Simulation summary

Crystal  Space group  System  Method  Remark  Result  lab value
ordered Ga₀.₂Al₀.₈Sb  I4̄  -  HSE06@PBE  -  theoretical smallest direct gap 1.576 eV  Ga0.2Al0.8Sb (alloy, F-43m): band gap = 1.49 eV (300 K, cast ingot, p-type 8.6e17 to 2.8e18 cm-3, optical)
Ta₂MoCo₉ intermetallic  R3m  -0.8% (0001) biaxial strain  LDA  -  density of states within about 0.4 eV of the Fermi level 0.953 states/eV per atom; energy relative to the unstrained cell 2.805 meV/atom; mean in-plane stress, positive in tension -5.299 GPa  -
ordered Hf₀.₅Ti₀.₅N  P6̄m2  -  PBEsol  -  density of states within about 0.2 eV of the Fermi level 0.630 states/eV per atom; spin polarisation near the Fermi level 13.07 %; largest spin moment on one atom 0.399 μB  -
In3Al2As2Sb3  R3m  -  PET-OMAD-S (machine-learned potential)  -  volume 29.6 Å³ per atom  -
Gd₂O₃ (gadolinium oxide)  P6/mmm  -  SevenNet-l3i5 (machine-learned potential)  -  volume 19.7 Å³ per atom  Gd2O3 (Ia-3): volume = 15.70 Å³/atom (diffraction)
ScMoC2  P63/mmc  -  PBEsol  -  density 6.302 g/cm³; mean distance to the nearest neighbour 2.186 Å; lattice constant a 3.107 Å; lattice constant c 10.40 Å; mean distance from the Mo site to its 6 nearest neighbours 2.156 Å  -
LiGaMo2O8  P-1  -  r2SCAN  -  theoretical smallest direct gap 4.010 eV  -
TaVH (tantalum vanadium hydride)  Cm  +0.5% (001) biaxial strain  PBEsol  -  density of states within about 0.2 eV of the Fermi level 0.617 states/eV per atom; mean Fermi velocity 4.503 10⁵ m/s; energy relative to the unstrained cell 0.199 meV/atom; mean in-plane stress, positive in tension 0.866 GPa  -
Nb₄MoCN₄  R3m  P = 7.5 GPa  r2SCAN  -  density of states within about 0.2 eV of the Fermi level 0.404 states/eV per atom  -
wurtzite AlN  P6₃mc  +2% [112̄0] uniaxial strain  MEAM (force field)  -  lowest optical phonon at the zone centre (negative if imaginary) 198.7 cm⁻¹  -
In₂AlAs₃ (indium aluminum arsenide)  I4̄m2  -  PBE+D3(BJ)  doubtful: the gap is so narrow that the bands may be inverted  mean electron effective mass 0.02 electron masses  -
BeCd₂Se₂Te  P3m1  -  PBEsol  -  formation energy -0.50 eV per atom  -
Ba3TaTi2O9  Cmmm  -  SevenNet-l3i5 (machine-learned potential)  without LO-TO splitting  highest zone-center phonon frequency 604 cm⁻¹  -
InGaNSb  Pmm2  -  PBEsol  -  volume 20.7 Å³ per atom  -
CsCl-type MgPd  Pm-3m  -  PET-MAD-S 1.6 (machine-learned potential)  without LO-TO splitting  highest zone-center phonon frequency 240 cm⁻¹  -
Cu₂V₃S₆Te  P6̄2m  -  vdW-DF-cx  -  formation energy -0.87 eV per atom  -
VBr2  P-3m1  on the lattice of VI2  PBE+D3(BJ)  doubtful  hole mass (harmonic mean over directions) 3.685 m_e  -
Ti₃Al₃C₅ (titanium aluminum carbide)  P6₃/mmc  ε_biax = +2% in the (0001) plane, all other strains zero  r2SCAN  -  mean distance to the nearest neighbour 2.083 Å; shortest distance from Al to its first shell of neighbours 1.892 Å; longest distance from Al to its first shell of neighbours 2.041 Å  -
ZnGeN2  P-6m2  at 8 GPa  LDA  -  theoretical band gap 0.00 eV  ZnGeN2 (Pna21) at ambient pressure: band gap = 3.2 eV
Zr₃TiO₆Se₂  Pm  P = 3 GPa  r2SCAN  doubtful  mean electron effective mass 2.50 electron masses  -
ZrMo₃Si₄ (zirconium molybdenum silicide)  Pmm2  -  rSCAN  doubtful  density of states within about 0.2 eV of the Fermi level 0.469 states/eV per atom  -
cubic Rb₂Se  -  P = 4 GPa  r2SCAN  -  lattice constant a 7.595 Å; density 3.789 g/cm³; mean distance to the nearest neighbour 3.289 Å; shortest distance from Se to its first shell of neighbours 3.289 Å; longest distance from Se to its first shell of neighbours 3.289 Å; change in volume -16.11 %  Rb2Se (Fm-3m) at ambient pressure: a = 8.01 Å (quoted from the D'Ans-Lax handbook); Rb2Se (cubic, Fm-3m) at ambient pressure: density = 3.22 g/cm³ (298 K)
Sn6SSe3Te2  C2/m  on the lattice of Ge6SSe3Te2  r2SCAN  -  density of states within about 0.4 eV of the Fermi level 0.147 states/eV per atom  -
Ni2Cu2In3Sn  Pmm2  -  PBEsol  doubtful: it includes the strain energy of another functional's geometry  formation energy -0.04 eV per atom  -